Calculated properties

Task: estimate the r²SCAN result for orthorhombic Ra3SrS4 [Cmmm] (remark: doubtful).
Answer: effective mass of electrons 0.46 m_e

Task: estimate the optB88-vdW result for trigonal W3MoAl2C2 [P3m1] (on the lattice of Nb3MoAl2C2).
Answer: electronic DOS in a window of about ±0.2 eV centered on the Fermi energy 0.684 states/eV per atom

Q: What does OFR2 give for orthorhombic copper monotelluride (remark: doubtful)?
A: The electronic DOS in a window of about ±0.2 eV centered on the Fermi energy is 0.356 states/eV per atom.

Q: What does r²SCAN+rVV10 give for tetragonal NbGa3 [I4/mmm]?
A: The V/N is 15.6 Å^3/atom.
Measurements on it find a volume of 15.65 Å³/atom (293 K, diffraction).

Task: estimate the r²SCAN result for Pd3Hg [I4/mmm] (on the lattice of Pd3In).
Answer: minimum optical phonon frequency ω_min at the Γ point (imaginary modes negative) 119.9 cm-1

Task: estimate the rVV10 result for monoclinic Sn2PbGeSe2Te2 [Pm].
Answer: V/N 31.0 Å^3/atom

Q: What does LDA give for Na2RuBr6 [R-3]?
A: The electronic DOS in a window of about ±0.2 eV centered on the Fermi energy is 0.602 states/eV per atom, the spin polarization around the Fermi energy is -94.66 % and the largest atomic spin magnetic moment is 1.330 μ_B.

Task: estimate the HSE06 result for Au3VSe4 [P-43m] (-0.75% biaxial strain in the (110) plane).
Answer: minimum optical phonon frequency ω_min at the Γ point (imaginary modes negative) 28.70 cm-1

Q: What does r²SCAN give for rhombohedral HfSiC2 [R3m]?
A: The ΔEf is -0.17 eV/atom.

Q: What does r²SCAN-L give for hexagonal V4GaGeC2 [P-6m2]?
A: The ΔEf is -0.54 eV/atom.

Task: estimate the r²SCAN result for tetragonal Zn2InHgAl2 [P4mm] (remark: doubtful).
Answer: electronic DOS in a window of about ±0.4 eV centered on the Fermi energy 0.301 states/eV per atom

Task: estimate the Stillinger-Weber (force field) result for orthorhombic Hg2SeS [Cmmm].
Answer: G_VRH 16.84 GPa, VRH-averaged elastic modulus E 46.00 GPa, highest phonon frequency at q = 0 for the cell used in the calculation 438.6 cm-1, mixing enthalpy with respect to P42/mnm HgS and P42/mnm HgSe 1.954 meV per atom, ν (Hill average) 0.366 and polycrystalline longitudinal elastic wave velocity vl 3.276 km s⁻¹

Q: What does r²SCAN give for cubic MoFeCoPb [F-43m] (remark: without LO-TO splitting)?
A: The ω_max(Γ) is 195 cm-1.

Task: estimate the PBEsol result for FeSi [Pm-3m] (+2% biaxial strain in the (001) plane) (remark: doubtful).
Answer: average vF 1.700 10⁵ m/s

Q: What does PET-OMat-S+D3(BJ) (machine-learned potential) give for tetragonal Cs2TaSBr5 [I4mm]?
A: The minimum optical phonon frequency ω_min at the Γ point (imaginary modes negative) is 33.39 cm-1.

Task: estimate the r²SCAN+D3(BJ) result for trigonal hafnium tungstate [P-3m1] (-0.8% biaxial strain in the (0001) plane).
Answer: minimum optical phonon frequency ω_min at the Γ point (imaginary modes negative) 18.44 cm-1

Q: What does SevenNet-l3i5 (machine-learned potential) give for orthorhombic La2Co8AlGa [Immm] (remark: doubtful: it relaxed to a cell whose proportions differ from the given one's by over 8%)?
A: The incompressibility is 110 GPa.

Task: estimate the r²SCAN+rVV10 result for Mg5STe4 [I-4].
Answer: ΔEf -1.15 eV/atom

Q: What does SevenNet-l3i5 (machine-learned potential) give for tetragonal Au2AgCuIn2 [P-4m2]?
A: The V/N is 21.8 Å^3/atom.

Task: estimate the PBEsol result for trigonal ReFePd [P3m1] (remark: not the ground state; doubtful).
Answer: theoretical density 14.64 g/cm3, average nearest-neighbor distance ⟨dNN⟩ 2.537 Å, length of lattice vector a 2.661 Å, c 6.442 Å and average of the 12 shortest interatomic distances from the Pd site 2.692 Å

Q: What does LDA give for cubic PtCd2 [Fm-3m] (remark: without LO-TO splitting)?
A: The ω_max(Γ) is 154 cm-1.

Task: estimate the GAM result for orthorhombic TaAgAl [Imma].
Answer: electronic DOS in a window of about ±0.2 eV centered on the Fermi energy 0.551 states/eV per atom

Q: What does r²SCAN give for orthorhombic La2SSe2 [Immm]?
A: The V/N is 33.8 Å^3/atom.

Q: What does PBEsol give for tetragonal TiIr2Cu [I4/mmm]?
A: The second-order elastic constant C13 is 225.5 GPa, the second-order elastic constant C33 is 313.3 GPa, the second-order elastic constant C44 is 137.8 GPa, the orientationally averaged unscreened plasma frequency is 5.653 eV, the ħω_p,ab is 5.714 eV and the Drude plasma energy ħω_p along the c axis is 5.527 eV.